DFT results

formula & space group & system & experiment & method & remark & result \\
\hline
orthorhombic Ti2Cr2CN3 & Cmm2 & uniaxially strained by +0.5% along [001] & - & HSE & - & net magnetization 0.00 μ_B/atom \\
rhombohedral SrI2 & R-3m & - & - & LDA & - & computed band gap 3.64 eV \\
HfW4Si3C8 & P3m1 & +3% biaxial strain in the (0001) plane & - & LDA & - & electronic density of states near the Fermi level (within about 0.4 eV) 0.499 states/eV per atom \\
monoclinic GeSi13 & Cm & - & - & r²SCAN & - & lattice parameter along the a axis 16.80 Å; length of lattice vector b 3.858 Å; c-axis lattice parameter 9.444 Å; ρ_calc 2.560 g/cm3; mean distance to the closest neighbouring atom 2.356 Å; angle between the a and c axes of the conventional cell 112.0 deg \\
Bi3SbSeTe5 & Pm & -0.5% biaxial strain in the (001) plane & - & rev-vdW-DF2 & - & elastic strain energy 0.334 meV per atom; average in-plane stress (tensile positive) -0.319 GPa \\
monoclinic C10H8As3O6Nb & C2 & - & - & r²SCAN+D3(BJ)-ATM & doubtful & directional harmonic mean hole mass ⟨1/m_h*⟩⁻¹ 6.923 m0 \\
Cd3SSe2 & P3m1 & - & - & HSE & - & computed band gap 1.54 eV \\
trigonal Sn2VMo2S10 & P-3m1 & - & - & optB86b-vdW & - & net magnetization 0.07 μ_B/atom \\
monoclinic Co6Al5Ga3 & Pm & Pm atomic arrangement with 58% mixed pairs & - & GGA-PBEsol & - & cell volume per atom 12.6 Å³/atom \\
hexagonal Pt2Al3 & P63/mmc & P = 9 GPa & - & r²SCAN & - & cell volume per atom 16.0 Å³/atom \\
Fe7Ni2 & P-3m1 & - & - & BEEF-vdW & doubtful: it includes the strain energy of another functional's geometry & E_form 0.04 eV/atom \\
UAsS & P4/nmm & - & ordered moment = 1.24 μB (for U, 4 K, neutron powder diffraction) & r²SCAN+SOC & - & electronic density of states near the Fermi level (within about 0.2 eV) 0.934 states/eV per atom; maximum spin magnetic moment on a single atom 2.234 Bohr magnetons; highest atom-resolved orbital moment m_L in absolute value 1.358 Bohr magnetons \\
trigonal Ta3WTi2C6 & P-3m1 & +1% uniaxial deformation along [11-20], cell otherwise fixed & - & r²SCAN+rVV10 & - & computed band gap 0.00 eV \\
Cr8N & P42/mnm & - & - & HSE & - & cell volume per atom 10.6 Å³/atom \\
hexagonal Mn3Ge & P63/mmc & - & ordered moment = 2.2 μB (for Mn, give or take 0.1, at 10 K, by polarised neutron diffraction, on a single crystal) & HSE & - & electronic density of states near the Fermi level (within about 0.2 eV) 0.375 states/eV per atom; spin polarisation of the electronic states near the Fermi level -5.97 %; maximum spin magnetic moment on a single atom 3.388 Bohr magnetons \\
rhombohedral Sc4RhCo2Hg & R-3m & - & - & HSE12 & - & computed band gap 0.00 eV \\